double perovskite Lu2CoMnO6: calculated and measured properties

Net moment: calculated: PBE+U 0.6 μB/atom; HSE06 0.6 μB/atom; r2SCAN 0.6 μB/atom; r²SCAN+U 0.6 μB/atom | expt.: 0.6 μB (saturation moment per atom, monoclinic double perovskite, ceramic, in a saturating field, 0.5 K, pulsed-field extraction magnetometry)